Calculated properties

formula  symmetry  system  theory  remark  calculated energy band gap [eV]  measured
orthorhombic CsKAg₂TiTe₄  Pma2, orthorhombic  -  hybrid DFT (HSE06)  -  1.6  -
γ-GaSe  R3m, rhombohedral  freestanding sheet, 2-layer stack  PBE+D3(BJ)  -  1.5  GaSe (R3m): band gap 3.0 eV (film, doped, 2 layers, 77 K, Scanning tunnelling spectroscopy)
IrSbS  Pmn21  -  PBE0@PBE  -  1.8  -
Cd2ZnTe3  P3m1  (11-20) surface, 9.1 Å film  HSE06@PBE  -  2.1  -
aragonite-type SrCO₃  -  (010)-oriented surface, d_slab = 10.3 Å  hybrid DFT (HSE06)  -  5.2  -
tetragonal AlTaO₄  I4₁md, tetragonal  (110)-oriented surface, d_slab = 6.9 Å  DFT (PBEsol)  -  3.4  -
CdSe  -  thin film exposing the (101̄0) face, roughly 15 Å in thickness, outermost Se sites occupied by S  DFT (PBEsol)  -  1.1  -
HfTiGe2Si2  C2  (100) surface, 8.7 Å film  revPBE  -  0.0  -
monoclinic CdGeZn₂Sn₂O₈  C2/m, monoclinic  -  HSE06@PBE  -  0.8  -
monoclinic NbOI₂  C2, monoclinic  freestanding sheet, 1L  DFT (LDA)  doubtful  0.6  NbOI2 (C2): optical gap 1.74 eV (nanostructure, 100 nm, optical absorption)
α-GeTe  R3m  -  RPBE  -  0.6  optical gap 0.8 eV (crystalline, approximate absorption edge, probably Burstein-shifted above the true gap)
monoclinic LuScY₂O₆  Cm, monoclinic  -  r2SCAN+D3(BJ)  -  4.5  -
tetragonal WS₃  P4/ncc, tetragonal  freestanding sheet, 1L  DFT (LDA)  -  1.2  -
TaC  -  thin film exposing the (110) face, roughly 8 Å in thickness, outermost Ta sites occupied by Nb  optB86b-vdW  -  0.0  -
rhombohedral Mg₂AsCl  R3m, rhombohedral  (112̄0)-oriented surface, d_slab = 6.5 Å  hybrid DFT (HSE06)  -  1.3  -
α-LiAlO2  R-3m  (11-20) surface, 8.5 Å film  revPBE  -  3.7  -